DFT results

Compound	Space group	System	Theory	Remark	Maximum zone-center phonon frequency (no LO-TO splitting) [cm-1]	measured
orthorhombic ZrTi$_2$Cd$_2$Sn$_2$	Fmmm	-	PET-MAD-S 1.6 (machine-learned potential)	without LO-TO splitting	271	-
hexagonal niobium diphosphide	P6/mmm	-	PET-OMAD-S (machine-learned potential)	without LO-TO splitting	306	-
LiBGeO4	I-4	-	r²SCAN	without LO-TO splitting	924	-
orthorhombic FePdNi$_2$	Pmm2	-	PET-OMat-S (machine-learned potential)	without LO-TO splitting	258	-
monoclinic ordered GeS0.25Se0.25Te0.5	Pm	-	optB88-vdW	without LO-TO splitting	277	-
tetragonal MgGa$_2$GeN$_4$	I$\bar{4}$	+1.5% (001) biaxial strain	PET-OMat-S (machine-learned potential)	without LO-TO splitting	649	-
tetragonal ordered W$_{0.75}$Mo$_{0.25}$O$_3$	P4	-1% (001) biaxial strain	PBE	without LO-TO splitting	1032	-
trigonal Sc$_2$Ge$_2$Se$_5$	P$\bar{3}$m1	-	LDA	without LO-TO splitting	287	-
wurtzite indium(III) antimonide	-	+1.5% strain applied along the [1$\bar{1}$00] axis	PBEsol	doubtful: differences from other cells or methods may come from unequal k-meshes, smearings or other settings; without LO-TO splitting	174	unstrained InSb (zinc blende, F-43m): highest zone-centre phonon 180 cm⁻¹ (Raman spectroscopy)
orthorhombic PbGe$_7$	Pmm2	-	GFN1-xTB (tight binding)	without LO-TO splitting	223	-
rhombohedral Ta$_2$Si$_3$C$_5$	R3m	-	PET-OMat-S (machine-learned potential)	without LO-TO splitting	805	-
cubic boron phosphide	-	+1.5% (001) biaxial strain	PBEsol	without LO-TO splitting	809	unstrained BP (zinc blende, F-43m): highest zone-centre phonon 794 cm⁻¹ (300 K, Raman scattering)
Ag2Ga2TeSe3	Fmm2	-	PBEsol	without LO-TO splitting	250	-
cubic Cs$_2$PbF$_6$	Fm$\bar{3}$m	-	PBE+D3	without LO-TO splitting	451	-
tetragonal MgLu$_2$O$_4$	I4/mmm	P = 6 GPa	LDA	without LO-TO splitting	1012	-
TaNb2P3	P-6m2	-	PET-OMat-S (machine-learned potential)	without LO-TO splitting	394	-